DFT results

crystal & symmetry & experiment & method & remark & result \\
\hline
tetragonal Mg2Pd5Hg2Cd & #123 & - & a learned potential, at 300 K with vibrations, on a structure that the potential relaxed and DFT didn't & - & MLIP atomic volume at 300 K with phonon contributions 16.33 Å³/atom \\
δ2-MoN & - & MoN (P63mc): volume = 10.01 Å³/atom (diffraction) & r2SCAN meta-GGA & - & volume per atom 10 Å³/atom \\
tetragonal CsNa2NbSe4 & #121 & - & r2SCAN+rVV10 & - & formation energy per atom -1.2 eV atom⁻¹ \\
tetragonal CsLu(CO3)2 & #115 & - & HSE06, of the electrons alone, at long wavelengths & - & birefringence 0.005; index of refraction 1.488 \\
cubic Th3InN & #221 & - & DFT (PBEsol) & - & electrical resistivity of a square nanowire 8 nm wide at 300 K 34.7 uOhm cm \\
PbZr2GeO8 & I-42m & - & r2SCAN, of the electrons alone, at long wavelengths & - & index of refraction 2.344; birefringence 0.017 \\
Nb2CS2 & R-3m & - & r2SCAN+D3 & - & total magnetic moment per atom 0.0 Bohr magnetons per atom \\
rhombohedral MgHfF6 & #148 & - & r2SCAN+rVV10 & - & volume per atom 14 Å³/atom \\
cubic TaRuAs & #216 & - & DFT (PBEsol) & without LO-TO splitting & ω_max(Γ) 247 1/cm \\
tetragonal Mg2IrH3 & #121 & - & DFT (PBEsol) & - & density 6.13 g/cm³; DOS at the Fermi level 0.17 per eV per atom \\
orthorhombic Ga3AsS3 & #31 & - & r2SCAN meta-GGA & - & volume per atom 22 Å³/atom \\
Si7PH7 & P1 & - & r2SCAN+rVV10 & - & total magnetic moment per atom 0.0 Bohr magnetons per atom \\
CsCuCdS2 & Cm & - & r2SCAN meta-GGA & - & density 4.86 g/cm³; cohesive energy Ec 3.16 eV atom⁻¹ \\
trigonal K2Pb2Ge2O7 & #147 & - & a calculation of effective masses (r2SCAN on HSE06's structure, without spin-orbit coupling) & - & hole effective mass in the lightest direction 1.77 m_e; hole effective mass in the heaviest direction 7.84 m_e; VB1–VB2 splitting at the VBM 0.57 eV; smallest vertical gap to the next band up among states near the conduction band edge 1.61 eV; smallest energy separation to the next band among states near the valence band maximum 0.32 eV \\
TlInS2-III & P63/mmc & - & r2SCAN meta-GGA & - & density 6.59 g/cm³; E_hull (compound itself excluded from the hull) -34 meV/atom; cohesive energy Ec 3.30 eV atom⁻¹ \\
hexagonal ScBeC & #194 & - & r2SCAN meta-GGA & - & total magnetic moment per atom 0.0 Bohr magnetons per atom \\